1. KGdPo2 (P63/mmc): PBEsol+SOC magnetic moment per atom 1.73 μB/atom
2. tetragonal MnAg2AuS4 (#121), (001) in-plane biaxial strain of +1%: r²SCAN+rVV10 magnetic moment per atom 0.27 μB/atom
3. rhombohedral cesium hexafluoroosmate(V) (#166): B1WC magnetic moment per atom 0.38 μB/atom
4. hexagonal Li3Ru (#194), same cell size and shape as Mg3Ru: HSE magnetic moment per atom 0.40 μB/atom
5. Pd2Ni (I4/mmm), +2% uniaxial strain along [001]: r²SCAN magnetic moment per atom 0.54 μB/atom
6. tetragonal NdOs2Al2B (#123): TM (remark: doubtful: the cell isn't fully relaxed) magnetic moment per atom 0.56 μB/atom
7. rhombohedral BaCrF6 (#166), (0001) in-plane biaxial strain of +1%: r²SCAN magnetic moment per atom 0.25 μB/atom
8. cubic NbIrTiAl (#216): vdW-DF-C09 (remark: not the ground state) magnetic moment per atom 0.42 μB/atom
9. cubic HfCo2Ga (#225): GGA-PBEsol magnetic moment per atom 0.25 μB/atom [experimental value: saturation moment per atom = 0.15 μB]
10. orthorhombic VSiC2 (#31), same cell size and shape as WSiC2: HSE magnetic moment per atom 0.25 μB/atom
11. cubic Mn3ZnC (#221), (110) in-plane biaxial strain of -2.4%: BLYP magnetic moment per atom 1.41 μB/atom [experimental value: unstrained Mn3ZnC (perovskite, Pm-3m): saturation moment per atom = 0.6 μB]
12. 1T-vanadium diselenide, -2% axial strain in the [0001] direction: DFT-LDA magnetic moment per atom 0.00 μB/atom
13. tetragonal MnFeAl (#129): optB88-vdW+SOC magnetic moment per atom 0.58 μB/atom
14. Ti5Ag3 (P-4m2): GGA-PBEsol magnetic moment per atom 0.14 μB/atom
15. orthorhombic Fe3PdB2 (#42): PBEsol+SOC magnetic moment per atom 1.10 μB/atom
16. orthorhombic Co2MnNiB2 (#42): optB86b-vdW magnetic moment per atom 0.84 μB/atom